Computed values

Crystal & Symmetry & Case & Theory & Result & measured \\
\hline
gold & Im$\bar{3}$m, no. 229 & - & AM05 & volume per atom 17.1 Å³ per atom & Au (Fm-3m): volume 16.88 Å³/atom (293 K, diffraction) \\
tantalum disulfide & - & two-dimensional crystal, -1.2% biaxial strain in its plane & DFT-PBEsol & lowest q = 0 optical phonon frequency ν$_{opt}$ (minus sign if imaginary) 231.3 cm-1 & - \\